Simulation summary

According to HSE12s, BaIrO2 (space group Cmcm) (+2% biaxial strain in the (010) plane) has a mean atomic volume of 17.4 Å³/atom.

According to r2SCAN meta-GGA, orthorhombic Rh (elemental rhodium) (space group Cmcm, orthorhombic) has a mean atomic volume of 14.0 Å³/atom. Experiment gives Rh (Fm-3m) a volume of 13.75 Å³/atom (diffraction).

According to HSE06 hybrid DFT, trigonal Rb3ClBr2 (space group P-3m1, trigonal) has a calculated density of 3.086 g/cm³, an average nearest-neighbor distance ⟨d_NN⟩ of 3.418 Å, a lattice constant a of 4.854 Å, a unit-cell parameter c of 11.91 Å and an average distance from the Rb site to its 6 nearest neighbors of 3.435 Å.

According to DFT (PBEsol), tetragonal Ta5Pd2 (space group I4/mmm, tetragonal) (+1.2% uniaxial strain parallel to [100]) has a calculated E_gap of 0.00 eV.

According to HISS, orthorhombic TiTaCu5Pt (space group Pmm2, orthorhombic) ((001) plane strained biaxially by -3.6%, remaining dimensions unchanged) has a calculated E_gap of 0.00 eV.

At the MS-B86bl level, trigonal In2Al2NP3 (space group P3m1, trigonal) shows a formation energy from the elements of -0.18 eV/atom.

According to r2SCAN meta-GGA, tetragonal Na2LaReN4 (space group I-4, tetragonal) has a formation energy from the elements of -0.75 eV/atom.

According to DFT (PBEsol), cubic Sc2AsSb (space group Fd-3m, cubic) has a relative energy vs. P4/mmm ordering of -49.93 meV/atom.

At the HSE06 hybrid DFT level, monoclinic FeNbO4 (space group P2/c) (+1% biaxial strain in the (001) plane) shows a calculated E_gap of 3.20 eV. Measurements on unstrained FeNbO4 (monoclinic, P2/c) find an optical gap of 2.04 eV (powder, diffuse reflectance).

At the B3LYP level, As7PS12 (space group Pm) (on the lattice of Sb7PS12) shows a calculated E_gap of 1.86 eV.

According to PET-OMat-S (machine-learned potential), MnIr2Ge (space group Fm-3m) (remark: without LO-TO splitting) has a maximum zone-center phonon frequency (no LO-TO splitting) of 228 cm^-1.

At the r2SCAN meta-GGA level, hexagonal Ni2Te (space group P63/mmc, hexagonal) shows a DOS near E_F (about ±0.2 eV) of 0.753 states/eV per atom, a polycrystalline shear modulus in the Voigt-Reuss-Hill approximation of 29.40 GPa, a Young's modulus E in the Hill approximation of 81.73 GPa, an elastic constant C11 of 165.7 GPa, an elastic constant C12 of 136.1 GPa and an elastic constant C13 of 92.28 GPa.

According to r2SCAN meta-GGA, orthorhombic Co5Pt6 (space group Immm, orthorhombic) has a DOS near E_F (about ±0.4 eV) of 0.838 states/eV per atom, a near-E_F spin polarization of -58.23 %, a polycrystalline shear modulus in the Voigt-Reuss-Hill approximation of 77.17 GPa, a Young's modulus E in the Hill approximation of 205.0 GPa, a highest spin magnetic moment among all atomic sites of 2.212 μB and a Poisson's ratio ν_H in the Hill approximation of 0.328.

According to rev-vdW-DF2, triclinic C12H12Cl4CuN2 (space group P-1, triclinic) has a magnetic moment of 0.03 μB per atom.

According to HSE06 hybrid DFT, orthorhombic Pd4LiAg2 (space group Immm, orthorhombic) has a formation energy from the elements of -0.21 eV/atom.

At the HSE06 hybrid DFT level, rhombohedral V5Al2C3 (space group R-3m, rhombohedral) shows a mean atomic volume of 11.0 Å³/atom.

At the r2SCAN meta-GGA level, orthorhombic TiNiGe4 (space group F222, orthorhombic) shows a DOS near E_F (about ±0.2 eV) of 0.502 states/eV per atom.

According to PET-OMat-S (machine-learned potential), monoclinic CrIrZn4 (space group C2/m, monoclinic) (remark: not the ground state) has a formation energy from the elements of -0.06 eV/atom.

At the HSE06 hybrid DFT level, orthorhombic MnFePtNi5 (space group Amm2, orthorhombic) (+2% uniaxial strain parallel to [100]) shows a magnetic moment of 1.44 μB per atom.

At the r2SCAN meta-GGA level, tetragonal Cd2SiO4 (cadmium orthosilicate) (space group I4/mmm, tetragonal) (lattice parameters set to Ca2SiO4 values) shows an elastic constant C33 of 297.6 GPa, an elastic constant C44 of 79.44 GPa, a Poisson's ratio ν_H in the Hill approximation of 0.322, a polycrystalline longitudinal sound velocity of 6.457 km s⁻¹, a polycrystalline shear wave velocity of 3.310 km s⁻¹ and a θ_D^el of 501.9 K.

According to GAM, Co4CuSe8 (space group F-43m) (+0.5% biaxial strain in the (111) plane) has a mean atomic volume of 20.4 Å³/atom.

According to HSE06 hybrid DFT, orthorhombic InGe2Te3 (space group Immm, orthorhombic) ((001) plane strained biaxially by +3%, remaining dimensions unchanged) has a calculated E_gap of 0.00 eV.

At the r2SCAN+D3(BJ) level, Hf4SnS9Se (space group P3m1) (at 8 GPa) shows a directional harmonic mean hole mass ⟨1/m_h*⟩⁻¹ of 0.364 m0.

According to SOGGA11, Zr2FeIn3 (space group P63/mmc) (on the lattice of Zr2FeAl3) has a DOS near E_F (about ±0.4 eV) of 0.864 states/eV per atom and a near-E_F spin polarization of 4.42 %.